Calculated properties

## V₂CrMo (space group No. 123)
PET-OMat-S (machine-learned potential) results
polycrystalline shear modulus in the Voigt-Reuss-Hill approximation: 46.63 GPa
E_VRH: 130.5 GPa
c11: 275.6 GPa
c12: 218.8 GPa
c13: 151.0 GPa
c33: 348.9 GPa

## C₆H₇FO₃ (space group No. 1)
r2SCAN+D3(BJ) results
mean atomic volume: 8.1 Å3/atom
expt.: volume = 8.39 Å³/atom (150 K, diffraction)

## In₃GaN₂As₂ (space group No. 25)
PBEsol results
mean atomic volume: 19.8 Å3/atom

## CdZn₅Se₄Te₂ (space group No. 157), using the MgZn₅Se₄Te₂ cell parameters
r2SCAN results
electron effective mass: 0.13 m₀